Calculated properties

crystal	symmetry	system	functional	remark	ionization energy [eV]	measured
BaV₂CoO₈(11-20)	P-3, #147	7.7 Å film	DFT-HSE06	-	7.8	-
gallium diiodide(100)	C2, #5	12.4 Å film	HSE12s	-	7.0	-
Cs₂KI₃	-	(11-20) slab, about 10 Å thick ({110} on the underlying cubic axes), with Rb for the outermost Cs	SG4	-	5.2	-
ordered SrZnGe₀.₅Sn₀.₅(11-20)	P-6m2, #187	4.5 Å film	DFT (LDA)	-	3.4	-
FrK₂NbO₄(100)	I-42m, #121	13.0 Å film	HISS	-	6.9	-
In2Ga3As3Sb2	Imm2	(100) surface, 6.3 Å film	DFT (LDA)	-	4.9	-
MgCd₂S₂Se(100)	Imm2, #44	8.3 Å film	DFT-r2SCAN	-	6.4	-
Pb4S3Se	Pmmn	(001) surface, 16.8 Å film	DFT-r2SCAN	-	4.8	-
copper diphosphide(001)	P2₁/c, #14	13.7 Å film	HSE06+D3(BJ)	-	5.6	-
CaHgBr₂(11-20)	R-3m, #166	4.1 Å film	MVS	-	5.2	-
NiGaO₃	-	(001) slab, about 9 Å thick ({0001} on the underlying hexagonal axes), with Sc for the outermost Ga	DFT-r2SCAN	-	6.6	-
SbSeCl	-	bromine replacing chlorine (Br_Cl) in a sheet, 1 in 12	MS1	doubtful	5.9	-
Ba₂Cu₂O₃(100)	C2/m, #12	19.4 Å film	DFT-HSE06	-	4.4	-
KZn₄P₃(11-20)	R-3m, #166	6.0 Å film	DFT-HSE06	-	4.7	-
Ca₃W₂N₆	-	(101) slab, about 8 Å thick (on the ordered crystal's own axes), with As for the outermost N	DFT-PBEsol	-	5.0	-
RbBeI₃(001)	C2/m, #12	12.0 Å film	DFT-PBEsol	-	5.7	-
Y₆CoBr₁₀(010)	P-1, #2	8.0 Å film	DFT-PBEsol	-	4.0	-
TlSe-type InGaSe2	I4/mcm	(100) surface, 4.1 Å film	DFT-PBEsol	-	5.3	-
HgGeSe	Pmn21	(110) surface, 13.3 Å film	HSE12	-	4.9	-
ZrTeS4	C2/m	sheet, 1 layer	r2SCAN+D3(BJ)	-	6.2	-
tetragonal CsAgCl₂(100)	-	7.4 Å film	DFT-r2SCAN	-	5.5	-
CuPt-ordered InP₀.₅As₀.₅(11-20)	-	6.3 Å film	DFT-PBEsol	-	5.1	-
gamma-CsPbI3	Pnma	(010) surface, 9.5 Å film	DFT-HSE06	-	6.2	CsPbI3 (orthorhombic perovskite, Pnma): ionisation energy 6.25 eV (film, UPS with fitted band onset)
SrGaAlS₄(101)	P4/nbm, #125	9.2 Å film	LAK	-	6.3	-
ordered In₀.₆Al₀.₄P₀.₄As₀.₆(100)	Imm2, #44	6.2 Å film	DFT-HSE06	-	5.5	-
Ga₅N₂As₂Sb(11-20)	R3m, #160	3.7 Å film	WC	-	5.3	-
ordered Mg₀.₂₅Cd₀.₇₅S₀.₇₅Se₀.₂₅(010)	Cm, #8	10.3 Å film	DFT-r2SCAN	-	6.3	-
Al3As2Sb	P63mc	(10-10) surface, 3.6 Å film	r2SCAN+rVV10	-	5.3	-
scheelite-type gadolinium vanadate(001)	-	5.6 Å film	DFT-HSE06	-	8.3	-
Hf₂TiS₄Se₂	C2/m, #12	two-dimensional (2D) nanosheet, 1 layer	HSE12s	-	6.4	-
silver(III) oxide(110)	Fdd2, #43	16.2 Å film	TM	-	6.2	-
ZrSn₄S₁₀	-	phosphorus replacing sulfur (P_S) (site 2 of 5) in a sheet, 1 in 20	optB88-vdW	doubtful	6.5	-